DFT results

Bi3CuLa5 (P63/mcm), Pd(Cu) center, 1 in 4 | DFT-r2SCAN | unit-cell parameter a 9.836 Å | c-axis length 6.761 Å | average of the 8 shortest interatomic distances from the doping site 3.126 Å | relative change in mean atomic volume 0.096 %
AuCsI4O12 (C2) | DFT-PBEsol | unit-cell parameter a 13.71 Å | length of lattice vector b 5.746 Å | c-axis length 8.179 Å; vs experiment: a = 13.775, b = 5.589, c = 8.482 Å (single crystal, 293 K, single-crystal X-ray diffraction, on the paper's own axes)
VAg3Te4 (P-43m) | DFT-r2SCAN | unit-cell parameter a 6.409 Å
Cr3Si-type Nb3Si, Bi(Si) center, 12.5% Bi | DFT-r2SCAN | unit-cell parameter a 5.135 Å | average of the 12 shortest interatomic distances from the doping site 2.973 Å | relative change in mean atomic volume 2.177 %
PdPt6Fe7 (P4/mmm), Ru(Fe) center (site 1 of 4), 7.14% Ru | DFT-PBEsol | unit-cell parameter a 2.682 Å | c-axis length 26.18 Å | average of the 12 shortest interatomic distances from the doping site 2.693 Å | relative change in mean atomic volume 0.326 %
ordered Ga0.6Al0.4P0.8Sb0.2 (C2) | DFT-HSE06 | unit-cell parameter a 5.595 Å | length of lattice vector b 28.02 Å | c-axis length 3.955 Å | ρ 3.852 g/cm3 | mean NN distance 2.405 Å | average distance from P to its 4 nearest neighbors 2.387 Å
TlGe3SbTe5 (Cm), Bi(Te) center (site 3 of 5), 1 in 15 | DFT-r2SCAN | unit-cell parameter a 7.409 Å | length of lattice vector b 4.248 Å | c-axis length 19.38 Å | average of the 6 shortest interatomic distances from the doping site 3.045 Å | relative change in mean atomic volume -0.034 %
RhSrBaGe (R3m), Ca(Sr) center, 1 in 7 | DFT-r2SCAN | unit-cell parameter a 4.340 Å | c-axis length 25.73 Å | average of the 6 shortest interatomic distances from the doping site 3.087 Å | relative change in mean atomic volume -0.759 %
AgMg2Ca3 (P4/mmm), Mn(Mg) center, 1 in 8 | DFT-r2SCAN | unit-cell parameter a 3.777 Å | c-axis length 12.07 Å | average of the 14 shortest interatomic distances from the doping site 3.575 Å | relative change in mean atomic volume -1.352 %
PdTi5 (P4/mmm) | DFT-r2SCAN | unit-cell parameter a 2.918 Å | c-axis length 11.77 Å
HfAg3F7 (Cm) | DFT-PBEsol | unit-cell parameter a 7.552 Å | length of lattice vector b 7.799 Å | c-axis length 6.245 Å | angle between the a and c axes of the conventional cell 119.8 deg
CdZn3Te4 (P1), Ga substituting for Cd, 1 in 4 | DFT-r2SCAN | unit-cell parameter a 4.380 Å | length of lattice vector b 7.651 Å | c-axis length 7.623 Å | average of the 4 shortest interatomic distances from the doping site 2.748 Å | relative change in mean atomic volume -0.025 %